Calculated properties

SrCaSSe (space group R3m)
functional: DFT-r2SCAN
volume: 26.9 Å³ per atom

Ta3Ir2NiZnAl2 (space group Amm2, orthorhombic)
functional: r2SCAN+SOC
volume: 15.0 Å³ per atom

Mg2LaInSi (space group I4mm)
functional: optB88-vdW
volume: 23.9 Å³ per atom

Mn3Si (space group Pm-3n, cubic)
functional: DFT-PBEsol
volume: 10.6 Å³ per atom
experiment: Mn3Si (Fm-3m): volume = 11.67 Å³/atom (diffraction)

W2CuAl5 (space group P4/mmm, tetragonal)
functional: EAM (force field)
volume: 16.2 Å³ per atom

w-BAs, at a pressure of 12 GPa
functional: PET-OMAD-S+D3(BJ) (machine-learned potential)
volume: 12.4 Å³ per atom
experiment: BAs (F-43m) at ambient pressure: volume = 13.63 Å³/atom (diffraction)

BePbSb2 (space group I-42d, tetragonal), (100)-plane biaxial strain: -1%
functional: DFT-HSE06
volume: 28.6 Å³ per atom

Zn5SSe3Te (space group R3m, rhombohedral)
functional: DFT-r2SCAN
volume: 23.2 Å³ per atom

Au6Zn2Cu (space group P-1)
functional: PET-MAD-S 1.6 (machine-learned potential)
remark: doubtful
volume: 16.2 Å³ per atom

NbRu5Al4 (space group P4/mmm, tetragonal)
functional: PET-MAD-S 1.6 (machine-learned potential)
volume: 13.9 Å³ per atom

TiRh2Ga (space group P4/mmm, tetragonal)
functional: AM05
volume: 13.9 Å³ per atom

La4Mg3Ga (space group R-3m, rhombohedral)
functional: vdW-DF2
volume: 31.6 Å³ per atom